Simulation summary

Q: What does B3PW91 give for tetragonal FeBiO<sub>3</sub> (uniaxial [110] strain of +2.4%, laterally clamped)?
A: The highest spin moment of any atom is 4.032 μ_B.
As measured, unstrained FeBiO3 (rhombohedrally distorted perovskite, R3c) has an ordered moment of 4.11 μB (single crystal, for Fe).

Q: What does PBEsol+U give for Eu2H3I [P-3m1]?
A: The highest spin moment of any atom is 6.729 μ_B.

Q: What does DFT-HSE06 give for Fe<sub>2</sub>Pb<sub>3</sub>O<sub>4</sub>Cl<sub>2</sub> [I4/mmm, no. 139]?
A: The highest spin moment of any atom is 3.793 μ_B.

Task: estimate the r2SCAN+rVV10 result for Cs2CrOBr5 [I4mm].
Answer: highest spin moment of any atom 1.457 μ_B

Task: estimate the PBEsol+SOC result for CoMoTiHf [P4mm, no. 99] (remark: doubtful).
Answer: highest spin moment of any atom 0.397 μ_B

Task: estimate the DFT-PBEsol result for Bi<sub>2</sub>FeSrO<sub>6</sub> [R3, no. 146] (magnetic configuration: parallel).
Answer: highest spin moment of any atom 3.739 μ_B

Q: What does mBEEF give for CuKPS<sub>4</sub> [I-4, no. 82]?
A: The highest spin moment of any atom is 0.374 μ_B.

Q: What does DFT-HSE06 give for TaCrSr<sub>2</sub>O<sub>6</sub> [P4/mbm, no. 127] (FM)?
A: The highest spin moment of any atom is 2.783 μ_B.

Q: What does rVV10 give for V<sub>2</sub>SnHf<sub>2</sub>S<sub>10</sub> [P-3m1, no. 164]?
A: The highest spin moment of any atom is 1.169 μ_B.

Task: estimate the PBEsol+SOC result for Sn<sub>2</sub>CoCu<sub>4</sub>S<sub>7</sub> [C2, no. 5] (remark: not the ground state).
Answer: highest spin moment of any atom 2.106 μ_B and highest atom-resolved orbital moment m<sub>L</sub> in absolute value 0.151 μ_B

Task: estimate the DFT-r2SCAN result for MnLaSbO<sub>6</sub> [P312, no. 149] (9 GPa).
Answer: highest spin moment of any atom 2.605 μ_B and orbital contribution to the magnetic moment of the most magnetic element -0.018 μ_B

Q: What does mTASK give for TiMoZrHfO<sub>8</sub> [P222, no. 16] (ε_[010] = -0.8%, uniaxial)?
A: The highest spin moment of any atom is 1.774 μ_B.

Task: estimate the PBEsol+U result for BaCaMnO4 [I4mm].
Answer: highest spin moment of any atom 2.967 μ_B

Task: estimate the rVV10 result for VI<sub>3</sub> [C2/m, no. 12].
Answer: highest spin moment of any atom 2.080 μ_B

Task: estimate the DFT-HSE06 result for H<sub>4</sub>CrO<sub>2</sub>Cl<sub>2</sub> [C2/m, no. 12] (120° spiral spin structure).
Answer: highest spin moment of any atom 3.698 μ_B and relative energy (ferromagnetic start = 0) -7.477 meV per Cr atom

Q: What does v2-sregTM give for zircon-type VGdO<sub>4</sub> (ε_[110] = +1.5%, uniaxial)?
A: The highest spin moment of any atom is 6.792 μ_B.

Q: What does DFT-r2SCAN give for Cu<sub>2</sub>USr<sub>2</sub>S<sub>5</sub> [C2/m, no. 12] (sheared by +4.5% between the [001] and [010] axes)?
A: The highest spin moment of any atom is 2.121 μ_B, the strain energy is 3.889 meV/atom and the shearing stress is 1.234 GPa.

Q: What does DFT-PBEsol give for TbNaSe<sub>2</sub> [R-3m, no. 166] (biaxial ε<sub>∥</sub> = +3%, (11-20) plane)?
A: The highest spin moment of any atom is 5.756 μ_B, the strain energy is 10.57 meV/atom and the mean biaxial stress (tension positive) is 2.189 GPa.

Q: What does DFT-r2SCAN give for GaFe<sub>3</sub>Mn<sub>2</sub>S<sub>8</sub> [R-3m, no. 166] (remark: doubtful: the cell isn't fully relaxed)?
A: The highest spin moment of any atom is 4.153 μ_B.

Q: What does WC give for CoTlCl<sub>3</sub> [P6<sub>3</sub>/mmc, no. 194] (↑↑↓↓)?
A: The highest spin moment of any atom is 2.379 μ_B and the ΔE with respect to the parallel-spin start is 29.41 meV per Co atom.

Q: What does DFT-r2SCAN give for TaNiBa<sub>4</sub>O<sub>8</sub> [Cmmm, no. 65]?
A: The highest spin moment of any atom is 1.004 μ_B.

Q: What does DFT-r2SCAN give for MnGe<sub>4</sub>S<sub>5</sub> [I4, no. 79] (AFM, alternating (101) planes)?
A: The highest spin moment of any atom is 4.205 μ_B.

Task: estimate the DFT-HSE06 result for MnLiCs<sub>2</sub>H<sub>6</sub> [P-3m1, no. 164].
Answer: highest spin moment of any atom 1.756 μ_B

Q: What does LAK give for Y6IrO12 [R-3]?
A: The highest spin moment of any atom is 1.806 μ_B.

Q: What does DFT-HSE06 give for UPtGa5 [P4/mmm] (remark: not the ground state; doubtful)?
A: The highest spin moment of any atom is 1.901 μ_B.
Experiment gives it an ordered moment of 0.25 μB (tetragonal, for U).

Task: estimate the HSEsol result for GaNiKF<sub>6</sub> [P312, no. 149] (120° spiral spin structure).
Answer: highest spin moment of any atom 1.780 μ_B

Task: estimate the DFT (LDA) result for Cu2MnSiSSe3 [Cm].
Answer: highest spin moment of any atom 4.039 μ_B

Task: estimate the DFT-HSE06 result for Pu<sub>2</sub>O<sub>2</sub>S [P-3m1, no. 164] (uniaxial [0001] strain of +2.4%, laterally clamped).
Answer: highest spin moment of any atom 4.959 μ_B, strain energy 5.264 meV/atom and uniaxial stress σ (positive in tension) 3.947 GPa

Task: estimate the HSE06+D3(BJ) result for RhSeSO8 [Cm] (at 8 GPa).
Answer: highest spin moment of any atom 0.553 μ_B

Task: estimate the DFT-HSE06 result for GaMn<sub>2</sub>VO<sub>6</sub> [R3, no. 146].
Answer: highest spin moment of any atom 4.262 μ_B

Task: estimate the DFT-HSE06 result for FeWO4Cl [Pmmn] (spins up-down-up-down).
Answer: highest spin moment of any atom 4.189 μ_B and ΔE vs. the FM-start solution -3.368 meV per Fe atom

Q: What does DFT-HSE06 give for VSrF<sub>6</sub> [C2/m, no. 12] (at the lattice parameters of SrMoF<sub>6</sub>)?
A: The highest spin moment of any atom is 0.965 μ_B.